Simulation summary

Formula & Symmetry & Theory & Shear modulus [GPa] & E [GPa] & lab value \\
\hline
CuZnW$_2$O$_8$ & P1 & r2SCAN+U & 53 & 140 & - \\
TiGeSi & Fdd2 & DFT (PBEsol) & 107 & 256 & - \\
Y3Cu2 & Cmmm & r2SCAN meta-GGA & 21 & 56 & - \\
ZrTaTe$_4$ & P$\bar{3}$m1 & r2SCAN+rVV10 & 23 & 54 & - \\
Sc$_3$ZnC & Pm$\bar{3}$m & r2SCAN meta-GGA & 73 & 177 & - \\
AlVO$_3$ & R3c & r2SCAN+U & 102 & 267 & - \\
α-Mg$_2$SiO$_4$ & - & r2SCAN meta-GGA & 84 & 208 & shear modulus 81 GPa (α (olivine), 300 K), Young's modulus 198 GPa (296 K, from the bulk modulus and Poisson's ratio measured by Chung) \\
full-Heusler Co$_2$MnAl & - & r2SCAN meta-GGA & 118 & 296 & - \\